Computed values

r2SCAN meta-GGA run on alpha-NbPd3, at 8 GPa finished: (V − V_0)/V_0 = -3.309 %
HSE06 hybrid DFT run on V5Te8 [C2/m] finished: theoretical band-gap energy = 0.00 eV
DFT (PBEsol) run on Hf2Ir2Zn [P4/mbm] finished: formation energy = -0.64 eV/atom
AM05 run on HfZr4N5 [I4/mmm, #139], under biaxial strain of -2.4% in the (001) plane finished: DOS near E_F (about ±0.2 eV) = 0.304 states/eV per atom
DFT (PBEsol) run on Rb2CoF4 [I4/mmm], -2% uniaxial strain along [110] finished: magnetic moment per atom = 0.43 μB/atom
HSE06 hybrid DFT run on CaIn2Se4 [P-42m] finished: theoretical band-gap energy = 2.07 eV
r2SCAN meta-GGA run on Ba2MnSe4 [Fmmm], -3% uniaxial strain along [100] (remark: not the ground state) finished: largest atomic spin magnetic moment = 3.425 Bohr magnetons, elastic strain energy = 4.517 meV/atom, stress along the uniaxial loading direction (positive for tension) = -1.899 GPa
MACE-MPA-0 (machine-learned potential) run on BaPtCdGa2 [I-4m2, #119], -1.5% uniaxial deformation along [110] finished: volume per atom = 23.4 Å^3/atom
DFT (PBEsol) run on TaVIr10 [Imm2, #44], under biaxial strain of +3.6% in the (001) plane finished: DOS near E_F (about ±0.4 eV) = 0.929 states/eV per atom, elastic strain energy = 69.41 meV/atom, mean in-plane stress (negative in compression) = 20.23 GPa
DFT (PBEsol) run on K2CoTe2 [Ibam], spins ferromagnetic finished: magnetic moment per atom = 0.58 μB/atom
rVV10 run on CBrAs [R3m, #160], under biaxial strain of -1.5% in the (0001) plane finished: volume per atom = 27.6 Å^3/atom
r2SCAN meta-GGA run on HfTiNbSn [P4mm, #99], under biaxial strain of +1.6% in the (001) plane finished: unit cell dimension a = 3.571 angstrom, c-axis lattice parameter = 6.226 angstrom, mass density = 9.162 g/cm3, mean nearest-neighbour (NN) spacing = 2.932 angstrom, minimum first-shell distance around Sn = 2.967 angstrom, largest Sn–ligand distance in the first coordination shell = 3.571 angstrom
HISS run on Mg3ZnSe3Te [Pm, #6] finished: theoretical band-gap energy = 3.26 eV
rVV10 run on HfTaMoS6 [R3, #146] finished: volume per atom = 20.6 Å^3/atom
GW (G0W0 from r2SCAN) run on PbZrO3 [R-3, #148] finished: theoretical min. direct gap = 4.848 eV
r2SCAN meta-GGA run on Pd5Au2Cu [I4/mmm] finished: volume per atom = 15.2 Å^3/atom
PET-MAD-S 1.6 (machine-learned potential) run on Ga2Au2Sn [P3m1, #156] finished: bulk modulus B = 75 GPa
r2SCAN meta-GGA run on ZrNbO4 [R-3m, #166] finished: volume per atom = 10.6 Å^3/atom
MACE-MPA-0 (machine-learned potential) run on Ta2Nb2VC5 [R3m], +0.75% biaxial strain in the (0001) plane finished: volume per atom = 11.0 Å^3/atom
HSE06 hybrid DFT run on Cu5Ge [R32, #155], +1.5% uniaxial deformation along [11-20] finished: DOS near E_F (about ±0.2 eV) = 0.230 states/eV per atom, elastic strain energy = 0.875 meV/atom, stress along the uniaxial loading direction (positive for tension) = 1.367 GPa
r2SCAN meta-GGA run on MoCo3 [I4/mmm, #139] finished: magnetic moment per atom = 0.57 μB/atom
DFT-LDA run on Hf2FeIn [P4/mmm] (remark: doubtful: it relaxed to a cell whose proportions differ from the given one's by over 8%) finished: magnetic moment per atom = 0.00 μB/atom
r2SCAN meta-GGA run on MoO3-II [P21/m, #11], +3% uniaxial deformation along [100] finished: theoretical min. direct gap = 3.449 eV [experiment: MoO3 (orthorhombic alpha-MoO3, Pnma): smallest direct gap 3.2 eV (nanostructure, diffuse reflectance spectroscopy)]
DFT (PBEsol) run on Sr2ZrTiO6 [P4/mmm, #123] finished: lowest photon energy hν with α ≥ 10 μm⁻¹ = 3.156 eV, reflectance (589 nm) = 18.87 %, real part of the complex refractive index at 589 nm = 2.536, extinction coefficient k at 589 nm = 0.005, real part of the complex refractive index at 193 nm = 2.419, extinction coefficient k at 193 nm = 1.284
PET-OMat-S (machine-learned potential) run on In4BAs3Sb2 [R3m, #160], under biaxial strain of +1% in the (11-20) plane finished: volume per atom = 29.0 Å^3/atom
N12-SX run on CaPt2GaSn [P4/nmm] finished: theoretical band-gap energy = 0.00 eV
HSE06 hybrid DFT run on AuAl3In2Se8 [P-4] finished: volume per atom = 26.4 Å^3/atom
r2SCAN+D3(BJ) run on TiPt3S3Te4Se [Cm, #8] finished: DOS near E_F (about ±0.4 eV) = 0.234 states/eV per atom
DFT-LDA run on C14H8N2 [P21] (remark: doubtful: this method may have relaxed the cell to another structure than the given one) finished: hole effective mass m_h* harmonically averaged over directions = 3.046 mₑ
MACE-MPA-0 (machine-learned potential) run on K4RuO4 [C2/m, #12] finished: G_H = 14.39 GPa, modulus of elasticity (Hill average) = 37.41 GPa, Voigt-Reuss-Hill Poisson ratio ν_VRH = 0.300, longitudinal wave velocity of the polycrystalline aggregate = 4.107 km/s, S-wave velocity of the polycrystalline material = 2.197 km/s, θ_D^el = 269.6 K
HSE12s run on WMoO6, nanosheet, in-plane ε_xx = ε_yy = -0.8% (remark: doubtful) finished: EA = 6.80 eV
HSEsol run on MgPt2Ni [P4/mmm, #123], NSP calculation finished: DOS near E_F (about ±0.4 eV) = 0.697 states/eV per atom